[GGA-PBE] rhombohedral Sc3B2H4 [R-3m, no. 166]: bulk modulus B = 128 GPa
[r²SCAN] trigonal SrCaZn2Ga2 [P-3m1, no. 164], spin-unpolarized: bulk modulus B = 49 GPa
[r²SCAN] tetragonal Gd2PbGe2 [P4/mbm, no. 127]: bulk modulus B = 70 GPa
[r²SCAN] monoclinic RhAuBi4 [Cm, no. 8]: bulk modulus B = 53 GPa
[GGA-PBE] orthorhombic CoIn2 [Fddd, no. 70], spin-unpolarized: bulk modulus B = 88 GPa
[GGA-PBE] monoclinic Ho3W2B10 [P2/m, no. 10]: bulk modulus B = 208 GPa
[r²SCAN] tetragonal LaCo2As2 [I4/mmm, no. 139]: bulk modulus B = 100 GPa
[r²SCAN+rVV10] rhombohedral Sc2ZrC2Cl2 [R-3m, no. 166]: bulk modulus B = 67 GPa
[r²SCAN] tetragonal NaGa4 [I4/mmm, no. 139]: bulk modulus B = 52 GPa
[r²SCAN] tetragonal Hf5Re4Cu [P4/nmm, no. 129]: bulk modulus B = 199 GPa
[GGA-PBE] orthorhombic RuIr2Zn [Cmcm, no. 63]: bulk modulus B = 250 GPa
[r²SCAN+rVV10] LaCrTeO6 [P-31c]: bulk modulus B = 150 GPa
[r²SCAN] cubic TiNi2Zn [Fm-3m, no. 225]: bulk modulus B = 179 GPa
[r²SCAN] rhombohedral Ba2Pt9Ag2Hg6 [R-3m, no. 166], spin-unpolarized: bulk modulus B = 123 GPa
[r²SCAN+rVV10] orthorhombic CsAsO3 [Pbcm, no. 57]: bulk modulus B = 31 GPa
[r²SCAN] orthorhombic FeCoSi [Pnma, no. 62]: bulk modulus B = 185 GPa
[r²SCAN] hexagonal Ni2AsSe [P-6m2, no. 187]: bulk modulus B = 134 GPa
[r²SCAN] rhombohedral LaPd2In [R-3m, no. 166], spin-unpolarized: bulk modulus B = 80 GPa
[GGA-PBE] orthorhombic HfMo4Ge3 [Ima2, no. 46]: bulk modulus B = 194 GPa
[r²SCAN] cubic GdHg2Cd [Fm-3m, no. 225]: bulk modulus B = 71 GPa
[GGA-PBE] cubic MgAg2In [Fm-3m, no. 225]: bulk modulus B = 69 GPa
[r²SCAN] alpha-molybdenum disilicide: bulk modulus B = 220 GPa; vs experimental value: bulk modulus 193.5 GPa (tetragonal, about 96% dense, 6.041 g/cc)
[r²SCAN+rVV10] rhombohedral mercury(II) oxide [R-3, no. 148]: bulk modulus B = 28 GPa; vs experimental value: HgO (Pnma): bulk modulus 44 GPa (powder, high-pressure X-ray diffraction)
[r²SCAN] Th7Ir3 [P63mc]: bulk modulus B = 80 GPa
[r²SCAN+U] monoclinic FeOs2O6 [C2, no. 5]: bulk modulus B = 250 GPa
[r²SCAN+rVV10] tetragonal NaTa2O4Cl3 [I4/mmm, no. 139]: bulk modulus B = 53 GPa
[r²SCAN] Ta2NiBe3 [P63/mmc]: bulk modulus B = 186 GPa
[r²SCAN] orthorhombic EuRh5H2 [Cmmm, no. 65]: bulk modulus B = 157 GPa
[r²SCAN] ZrOS [P213]: bulk modulus B = 143 GPa
[r²SCAN] tetragonal WSi2 [I4/mmm]: bulk modulus B = 235 GPa; vs experimental value: bulk modulus 222 GPa
[r²SCAN] tetragonal Ba2Al5Si3 [P4mm, no. 99], spin-unpolarized: bulk modulus B = 49 GPa
[r²SCAN+rVV10] orthorhombic Ac2NCl3 [Ibam, no. 72]: bulk modulus B = 41 GPa